Simulation summary

| Formula | Space group | System | Method | Volume [A^3/atom] | experimental value |
|---|---|---|---|---|---|
| trigonal Zn₂HgCdS₄ | P3m1 | +1% biaxial strain in the (0001) plane | PET-OMAD-S (machine-learned potential) | 22.3 | - |
| tetragonal ordered Zr₀.₅Ti₀.₅Se₂ | P4/nbm | - | PBE | 23.2 | Zr0.5Ti0.5Se2 (P2/m): volume 23.13 Å³/atom (diffraction) |
| tetragonal Ti₂CS₂ | I4/mmm | at 2 GPa | LDA | 15.5 | - |
| monoclinic SnGeSi₂O₈ | C2 | +1% biaxial strain in the (010) plane | r²SCAN | 15.3 | - |
| cubic Zn₃P₂ | Pn3̄m | - | PET-OMAD-S (machine-learned potential) | 17.7 | Zn3P2 (P42/nmc): volume 18.59 Å³/atom (diffraction) |
| rhombohedral ordered Ga₀.₅Al₀.₅Sb | R3m | - | PBE+D3 | 29.7 | - |
| monoclinic ordered Sn₀.₅Ge₀.₅Te | C2/m | -1.5% biaxial strain in the (100) plane | PBE | 29.7 | - |
| rhombohedral AlInO₃ | R32 | - | PBE | 10.9 | - |